## barium disilicide (BaSi2) (No. 212), (111) biaxial strain, ε_∥ = +2%, ε_⊥ = 0
hybrid DFT (HSE06) results
remark: without LO-TO splitting
highest Γ-point phonon frequency: 348 cm^-1
measured: BaSi2 (orthorhombic, Pnma): highest zone-centre phonon 486 cm⁻¹ (film, Raman microscopy)

## InGeSb (P63mc)
DFT (r2SCAN) results
remark: without LO-TO splitting
highest Γ-point phonon frequency: 173 cm^-1